First-principles data

MACE-MPA-0 (machine-learned potential) run on MgSc₂Fe (P4/mmm, tetragonal) finished: arithmetic mean of the Voigt and Reuss shear moduli = 35.60 GPa, VRH-averaged elastic modulus E = 89.96 GPa, elastic stiffness constant C11 = 141.5 GPa, elastic stiffness constant C12 = 26.06 GPa, elastic stiffness constant C13 = 48.35 GPa, elastic stiffness constant C33 = 67.11 GPa
PET-MAD-S 1.6 (machine-learned potential) run on B₃Al₅As₃Bi₅ (R3m, rhombohedral) finished: arithmetic mean of the Voigt and Reuss shear moduli = 33.66 GPa, VRH-averaged elastic modulus E = 84.78 GPa, elastic stiffness constant C11 = 98.34 GPa, elastic stiffness constant C12 = 31.19 GPa, elastic stiffness constant C13 = 35.43 GPa, elastic stiffness constant C33 = 134.0 GPa
MACE-MPA-0 (machine-learned potential) run on CaMgAl₄ (F4̄3m, cubic) finished: arithmetic mean of the Voigt and Reuss shear moduli = 26.69 GPa, VRH-averaged elastic modulus E = 69.39 GPa, elastic stiffness constant C11 = 89.59 GPa, elastic stiffness constant C12 = 41.85 GPa, elastic stiffness constant C44 = 28.76 GPa, Hill-averaged Poisson ratio = 0.300
MACE-MPA-0 (machine-learned potential) run on W4Fe (I4/m) finished: arithmetic mean of the Voigt and Reuss shear moduli = 104.7 GPa, VRH-averaged elastic modulus E = 279.6 GPa, elastic stiffness constant C11 = 412.0 GPa, elastic stiffness constant C12 = 209.3 GPa, elastic stiffness constant C13 = 216.6 GPa, elastic stiffness constant C33 = 448.8 GPa
SevenNet-l3i5 (machine-learned potential) run on AuCu₈ (I4/mmm, tetragonal) finished: arithmetic mean of the Voigt and Reuss shear moduli = 35.64 GPa, VRH-averaged elastic modulus E = 99.16 GPa, elastic stiffness constant C11 = 209.9 GPa, elastic stiffness constant C12 = 106.0 GPa, elastic stiffness constant C13 = 140.5 GPa, elastic stiffness constant C33 = 173.6 GPa
PET-OMat-S (machine-learned potential) run on Rb₂Cu₂HfTe₄ (C2/m, monoclinic) finished: arithmetic mean of the Voigt and Reuss shear moduli = 15.20 GPa, VRH-averaged elastic modulus E = 38.73 GPa, Hill-averaged Poisson ratio = 0.274, isotropic aggregate VP = 2.848 km s⁻¹, vt (polycrystal) = 1.589 km s⁻¹, elastic-constant Debye temperature TD = 169.1 K
PET-OMAD-S (machine-learned potential) run on In₄Al₃P₆Sb (R3m, rhombohedral) finished: arithmetic mean of the Voigt and Reuss shear moduli = 30.48 GPa, VRH-averaged elastic modulus E = 79.39 GPa, elastic stiffness constant C11 = 113.2 GPa, elastic stiffness constant C12 = 46.61 GPa, elastic stiffness constant C13 = 39.30 GPa, elastic stiffness constant C33 = 125.1 GPa
PET-OMat-S (machine-learned potential) run on Rb₂NiH₄ (I4/mmm, tetragonal) finished: arithmetic mean of the Voigt and Reuss shear moduli = 6.63 GPa, VRH-averaged elastic modulus E = 17.14 GPa, elastic stiffness constant C11 = 21.14 GPa, elastic stiffness constant C12 = 10.58 GPa, elastic stiffness constant C13 = 7.82 GPa, elastic stiffness constant C33 = 29.49 GPa
PET-OMat-S (machine-learned potential) run on TaCrIrNi (Pmmm, orthorhombic) finished: arithmetic mean of the Voigt and Reuss shear moduli = 109.3 GPa, VRH-averaged elastic modulus E = 281.1 GPa, Hill-averaged Poisson ratio = 0.286, isotropic aggregate VP = 4.998 km s⁻¹, vt (polycrystal) = 2.735 km s⁻¹, elastic-constant Debye temperature TD = 379.0 K
PET-OMat-S (machine-learned potential) run on Li₈Cu (I4/mmm, tetragonal) finished: arithmetic mean of the Voigt and Reuss shear moduli = 7.47 GPa, VRH-averaged elastic modulus E = 19.62 GPa, elastic stiffness constant C11 = 29.62 GPa, elastic stiffness constant C12 = 7.86 GPa, elastic stiffness constant C13 = 14.97 GPa, elastic stiffness constant C33 = 22.64 GPa
PET-MAD-S 1.6+D3(BJ) (machine-learned potential) run on C₇H₃F₂As (P2₁/m, monoclinic) (remark: doubtful: it relaxed to a cell whose proportions differ from the given one's by over 8%) finished: arithmetic mean of the Voigt and Reuss shear moduli = 3.67 GPa, VRH-averaged elastic modulus E = 9.47 GPa, Hill-averaged Poisson ratio = 0.290
DFT-HSE06 run on rhombohedral perovskite LaAlO₃ (remark: doubtful: the cell is unstable against strain in DFT) finished: arithmetic mean of the Voigt and Reuss shear moduli = 92.32 GPa, VRH-averaged elastic modulus E = 239.7 GPa, elastic stiffness constant C11 = 328.6 GPa, elastic stiffness constant C12 = 161.2 GPa, elastic stiffness constant C13 = 94.11 GPa, elastic stiffness constant C33 = 426.6 GPa; vs observed: C11 337 GPa (Brillouin scattering and ultrasound), C12 151 GPa (Brillouin scattering and ultrasound), C13 93 GPa (Brillouin scattering and ultrasound), C33 411 GPa (Brillouin scattering and ultrasound)